First-principles data

1. GaN, (0001) biaxial strain, ε = -1.5%: Tersoff (force field) atomic volume 11 Å^3/atom; vs measured: unstrained GaN (P63mc): volume = 11.52 Å³/atom (diffraction)
2. hexagonal perovskite RbNiCl3: DFT (PBE) atomic volume 26 Å^3/atom; vs measured: volume = 24.74 Å³/atom (diffraction)
3. PbHfN2 (P3m1, no. 156): PBE+D3(BJ) atomic volume 19 Å^3/atom
4. zinc-blende SnC (F-43m), +1.6% uniaxial strain along [110]: PET-MAD-S 1.6 (machine-learned potential) atomic volume 16 Å^3/atom
5. MoPt (P-6m2, no. 187), (0001) biaxial strain, ε = -3%: PET-OMat-S (machine-learned potential) atomic volume 15 Å^3/atom
6. NiSb2 (Pnnm), -1.2% biaxial strain in the (001) plane: MACE-MPA-0 (machine-learned potential) atomic volume 21 Å^3/atom; vs measured: unstrained NiSb2 (Pnnm): volume = 19.00 Å³/atom (diffraction)
7. cubic CaTiO3: PET-MAD-S 1.6 (machine-learned potential) atomic volume 11 Å^3/atom; vs measured: CaTiO3 (Pnma): volume = 11.17 Å³/atom (diffraction)
8. HfCoNi2Si4 (Pm, no. 6), [100] axis strained uniaxially by +1%: DFT (PBEsol) atomic volume 13 Å^3/atom
9. K2TaNbO6 (Fm-3m, no. 225): SevenNet-0 (machine-learned potential) atomic volume 13 Å^3/atom
10. Zn2PH (P-6m2, no. 187), at 6 GPa: DFT (PBEsol) atomic volume 15 Å^3/atom
11. SnSSe (Pc, no. 7): r2SCAN meta-GGA atomic volume 31 Å^3/atom
12. Pb2NbSnO6 (Fm-3m, no. 225): DFT (PBE) atomic volume 14 Å^3/atom